Computed values

r²SCAN+rVV10 predicts that BaSrNH in R-3m has a volume of 21.4 Å³ per atom.
r²SCAN+rVV10 predicts that delafossite CuGaO2 has a volume of 10.8 Å³ per atom. In the lab, it shows a volume of 11.32 Å³/atom (diffraction).
r²SCAN+rVV10 gives In2HSe3I in Cm a volume of 29.1 Å³ per atom.
r2SCAN predicts that Ag2(NO3)Cl in Pnma has a volume of 14.9 Å³ per atom. In experiments on it, the volume is 15.18 Å³/atom (diffraction).
r²SCAN+rVV10 gives YTh2Se4 in C2/m a volume of 28.0 Å³ per atom.
r²SCAN+D4 gives LuOAt in P2_1/c a volume of 24.9 Å³ per atom.
r²SCAN+rVV10 predicts that NaYCl4 in P-1 has a volume of 24.4 Å³ per atom.
r2SCAN gives TlCuHfSe3 in Cmcm a volume of 23.9 Å³ per atom.
r²SCAN+rVV10 gives monoclinic ZnAs2 a volume of 22.9 Å³ per atom. Experimentally, it has a volume of 23.29 Å³/atom (diffraction).
r2SCAN predicts that Cs3GaWO6 in P1 (spin polarisation off) has a volume of 24.3 Å³ per atom.
r²SCAN+D4 gives Cu4SI2 in P2_1 a volume of 21.8 Å³ per atom.
HSE06 gives RbK3Nb4N8 in P-4 a volume of 18.6 Å³ per atom.
r²SCAN+rVV10 predicts that BaMg2SnGe in P4/nmm has a volume of 26.3 Å³ per atom.
r2SCAN gives Ta2OsPtSn2 in I-42d a volume of 20.1 Å³ per atom.
r2SCAN predicts that S-MgCuAl2 has a volume of 16.2 Å³ per atom. Experimentally, it has a volume of 16.55 Å³/atom (diffraction).
r2SCAN gives Ga4B6P7O28(PO4)3 in P-4 a volume of 11.8 Å³ per atom.
PBE predicts that Hf4N5 in I4/m has a volume of 12.7 Å³ per atom.
r2SCAN predicts that defect chalcopyrite CdAl2Se4 has a volume of 26.1 Å³ per atom. Experimentally, it has a volume of 25.20 Å³/atom (diffraction).
PBEsol gives Zr2SiN in P6_3/mmc a volume of 15.1 Å³ per atom.
r²SCAN+rVV10 predicts that PbGaI5 in P4/n has a volume of 41.9 Å³ per atom.
HSE06 gives CrS in Pbcm a volume of 16.9 Å³ per atom. Experiment gives CrS (P63/mmc) a volume of 14.81 Å³/atom (diffraction).
r2SCAN predicts that Li7SrIn in Amm2 has a volume of 24.4 Å³ per atom.
r2SCAN gives RbGaSe2 in I4/mcm a volume of 28.5 Å³ per atom.
PBEsol gives Mg6AuGa2 in P-62m a volume of 19.6 Å³ per atom.